formula	symmetry	case	theory	remark	result	experimental value
Sr2Y2CuAgSeSTe4	Amm2	1 + 1 superlattice	MACE-MPA-0 (machine-learned potential)	-	G_VRH 23.11 GPa; E_VRH 57.83 GPa; maximum zone-centre phonon frequency ω_max of the modelled cell 219.1 cm⁻¹; ν_H 0.252; isotropic aggregate V_P 3.511 km s⁻¹; transverse elastic wave velocity in the polycrystal 2.023 km s⁻¹	-
Hf2Ir3	I4/mmm	-	DFT-PBEsol	-	calculated energy band gap 0.00 eV	-
ordered NbMo2.5W2.5	P2/c	2 + 2 superlattice	DFT-r2SCAN	-	density ρ 13.63 g/cm^3; average distance from each atom to its closest neighbor 2.732 Å; length of lattice vector a 6.353 Å; unit-cell parameter b 6.366 Å; lattice constant c 10.07 Å; conventional-cell β 108.5 degrees	-
Cd3Hg3S4Se2	P1	1 + 1 superlattice	DFT-r2SCAN	doubtful: two programs disagree under PBEsol	extinction coefficient at 589 nm 0.510	-
ordered Al2Se1.5S0.5Te	Cm	-	DFT-HSE06	-	formation enthalpy -0.91 eV per atom	-
Al2SnBi2	I4/mmm	-	vdW-DF-cx	-	average volume per atom 26.5 Å3/atom	-
SnPbO2	P21/m	4 + 4 superlattice	r2SCAN+D3(BJ)	-	average bond length from Sn to its 4 closest atoms 2.211 Å; average bond length from Pb to its 4 closest atoms 2.335 Å	-
SrIr2B2	Fddd	-	SevenNet-l3i5 (machine-learned potential)	-	formation enthalpy -0.62 eV per atom	-
ScInTe2	P-6m2	4 + 4 superlattice	DFT-r2SCAN	-	formation enthalpy -0.90 eV per atom	-
A-type Y2O3	P-3m1	-	DFT-HSE06	-	average volume per atom 13.4 Å3/atom	Y2O3 (Ia-3): volume = 15.07 Å³/atom (298 K, diffraction)
AgGaSeS	P-4m2	2 + 2 superlattice	DFT-PBEsol	-	average volume per atom 22.6 Å3/atom	-
Mg2Ga2S5	-	ultrathin sheet, two layers, parallel, S over a deeper S	HISS	-	ionization potential (IP) 6.48 eV	-
HfTiN	P2/m	-	SG4	doubtful: it includes the strain energy of another functional's geometry	formation enthalpy -1.35 eV per atom	-
ZrNbMo2SiGe	Pm	1 + 1 superlattice	TASK	-	average DOS within approximately ±0.4 eV of the Fermi level 0.539 states/eV per atom	-
MoRuSi	Pnma	-	DFT-r2SCAN	-	average DOS within approximately ±0.4 eV of the Fermi level 0.729 states/eV per atom	-
BaSrOTe	P4/nmm	1 + 1 superlattice	AM05	doubtful	directionally averaged hole effective mass (harmonic mean) 0.653 m0	-
Sc6AsPS4	Pmmn	2 + 2 superlattice	DFT-r2SCAN	-	average DOS within approximately ±0.4 eV of the Fermi level 0.432 states/eV per atom	-
ordered Si0.5Ge0.5	P21	4 + 4 superlattice	HSEsol	-	calculated energy band gap 1.41 eV	Si0.5Ge0.5 (alloy, amorphous): optical gap = 1.45 eV (film, hydrogenated a-Si,Ge:H, about 50 at.% Ge, glow discharge, Tauc plot)
ordered CrCoSi0.5Ge0.5	P-3m1	2 + 2 superlattice	LAK	-	magnetic moment per atom 1.06 Bohr magnetons per atom	-
IrSnPb	P4/mmm	2 + 2 superlattice	rSCAN	-	formation enthalpy -0.13 eV per atom	-
ordered Ta0.5Nb0.5N	Pbcm	2 + 2 superlattice	DFT-HSE06	-	average volume per atom 10.5 Å3/atom	-
KGdSe2	R-3m	-	DFT-HSE06	-	maximum site-projected spin moment 6.872 Bohr magnetons	-
Nb4C3	R-3m	-	DFT-r2SCAN	-	density ρ 7.742 g/cm^3; average distance from each atom to its closest neighbor 2.203 Å; length of lattice vector a 3.152 Å; average bond length from Nb to its 3 closest atoms 2.205 Å	a = 3.14, c = 30.1 Å (laitakarite type)
TiTcNiAl	F-43m	-	DFT (LDA)	doubtful: the average over energy may be far from the value at the Fermi level itself, and can even change the other way	average DOS within approximately ±0.4 eV of the Fermi level 0.433 states/eV per atom	-
NbAl	P4/mmm	-	PET-OMat-S (machine-learned potential)	-	elastic constant C11 300.9 GPa; elastic constant C12 42.60 GPa; elastic constant C13 106.1 GPa; elastic constant C33 192.1 GPa; elastic constant C44 88.79 GPa	-
NbWS4	R-3m	1 + 1 superlattice	rev-vdW-DF2	-	average volume per atom 18.7 Å3/atom	-
Ni8N	Fm-3m	-	DFT-PBEsol	-	average volume per atom 10.0 Å3/atom	-
ordered Mg0.75Zn0.25S	P-43m	-	evGW@r2SCAN	-	calculated energy band gap 5.25 eV	-
In2BPBi2	I-4m2	-	PET-OMAD-S (machine-learned potential)	-	incompressibility 54 GPa	-
CdI2-type NiO2	-	-	DFT-r2SCAN	doubtful: it includes the strain energy of another functional's geometry	formation enthalpy -0.88 eV per atom	-
Ba2Co3Rh3Pb4	P6/mmm	1 + 1 superlattice	DFT-PBEsol	doubtful	average DOS within approximately ±0.4 eV of the Fermi level 0.906 states/eV per atom; spin polarization near the Fermi level -37.28 %; maximum site-projected spin moment 0.499 Bohr magnetons	-
Sc4CoZnAlGa	R-3m	2 + 2 superlattice	DFT-PBEsol	-	formation enthalpy -0.46 eV per atom	-